DFT results

According to r2SCAN, Rh₂BaB₂ [I4/mmm] has a formation energy of -0.58 eV per atom.
At the r2SCAN level, NaFe2Pd3 [P6/mmm] shows a largest atomic moment of 3.38 μB, a magnetisation of 0.85 T, a size of the spin polarisation at Fermi level of 64 % and a lead of parallel spins over the best other order of 46 meV per magnetic atom.
According to PBEsol, SnCo₂Fe₂Ti₃ [R3̄m] has a formation energy of -0.42 eV per atom.
According to r2SCAN, HfAuAl [F-43m] has a density of 11.01 g/cm³, an energy above competing phases of 20 meV/atom and a cohesive energy of 5.08 eV/atom.
According to r2SCAN+U, CrCa₂O₃ [Immm] has a formation energy of -2.81 eV per atom.
According to r2SCAN+rVV10, RbGeI₃ [Pnma] has a formation energy of -0.89 eV per atom.
According to r2SCAN, Ag₂Cs₄F₁₁ [P4mm] (remark: the magnetic order is undecided) has a largest atomic moment of 0.43 μB, a magnetisation of 0.03 T and a lead of parallel spins over the best other order of 0.0 meV per magnetic atom.
At the PBE level, MnZrGe [Pnma] shows a net magnetic moment of 0.00 μB per atom.
According to r2SCAN+rVV10, ScTl₃O₃ [P2₁/m] has a formation energy of -1.82 eV per atom.
At the r2SCAN+rVV10 level, RbGd3O4F2 [P-3m1] shows a formation energy of -3.58 eV per atom.
At the PBEsol+DMFT at 600 K, paramagnetic level, CoSr₂N₂ [I4/mmm] (double counting: following, kelvin: 600) shows a paramagnet's gap by DMFT of 1.8 eV, a paramagnet's largest lasting local moment along one axis by DMFT of 2.7 μB and a largest instantaneous local moment along one axis by DMFT of 2.83 μB.
At the r2SCAN+D3 level, Sc₂ZnS₄ [Fd3̄m] shows a density of 3.31 g/cm³ and an energy above competing phases of 1 meV/atom.
At the r2SCAN level, Os₂Te₃Se [R3̄] shows a net magnetic moment of 0.00 μB per atom.
According to r2SCAN+U, NiZnLa₃SrO₈ [Cm] has a computed least direct gap of 1.50 eV.
At the HSE06 level, BiTl₃Se₄ [I4̄3m] shows a computed band gap of 0.00 eV.
According to HSE06, BaKSb [F4̄3m] has a computed band gap of 1.81 eV.
At the GW (G₀W₀@r2SCAN) level, defect chalcopyrite In₂HgSe₄ (start: r²SCAN) shows a computed band gap of 1.64 eV. In experiments on it, the band gap is 1.45 eV.
At the PBE level, K3BO3 [P63/m] shows a net magnetic moment of 0.00 μB per atom.
According to r2SCAN+U+rVV10, CrInMnI₆ [P3̄1c] has a volume of 34.2 Å³ per atom.
At the r2SCAN+U level, LaCoAlCmO₆ [R3] shows a computed least direct gap of 2.60 eV.
According to HSE06, Ca(OH)Cl [P63mc] has a computed least direct gap of 6.89 eV.
At the r2SCAN level, PtLa₂ [R3̄m] shows a formation energy of -0.85 eV per atom.
At the r2SCAN level, RhRb₂Cs [Fm3̄m] shows a net magnetic moment of 0.00 μB per atom.
According to r2SCAN, IrOs₂Nb(001) surface [Cmcm] has a surface energy of 2.73 J/m².
At the HSE06 level, FeMnSe₂ [Pccm] shows a computed least direct gap of 2.25 eV.
According to r2SCAN, WTaLiO₆ [Cmm2] has a density of 7.49 g/cm³, an energy above competing phases of 53 meV/atom and a cohesive energy of 6.46 eV/atom.
At the r2SCAN+rVV10 level, KC₄N₃ [R3m] shows a computed band gap of 2.47 eV.
At the HSE06 level, Ni₂CuO₃ [C2/m] shows a computed least direct gap of 3.42 eV and a density of 6.76 g/cm³.
According to r2SCAN, TiCuCsSe₃ [Cmcm] has a volume of 25.4 Å³ per atom.
According to r2SCAN+U, Li2Ni4TeO8 [I4/mmm] has a formation energy of -1.45 eV per atom.
According to r2SCAN, Ir₃YLaSi [R3̄m] has a volume of 18.0 Å³ per atom.
At the r2SCAN+rVV10 level, Y(OH)Se [P63mc] shows a net magnetic moment of 0.00 μB per atom.